Simulation summary

Calculations on RbGdTi2O6 (Cmc21) with HSE06, on the structure from r2SCAN, of the electrons alone, at long wavelengths yield an index of refraction of 2.175 and a Δn of 0.134.

With r2SCANh, we obtain for calcium pyroniobate (Cc) a volume per atom of 12.9 Å³/atom. Experiment gives Ca2Nb2O7 (Pna21) a volume of 12.72 Å³/atom (diffraction).

Calculations on Na3Te2I (P63/mmc) with r2SCAN+rVV10 yield a density ρ of 3.86 g cm⁻³, an energy above the convex hull of competing phases of 41 meV per atom and a cohesive energy of 2.66 eV per atom.

With r2SCAN, we obtain for TiNi3 (P63/mmc) a net magnetic moment μ of 0.00 μB/atom.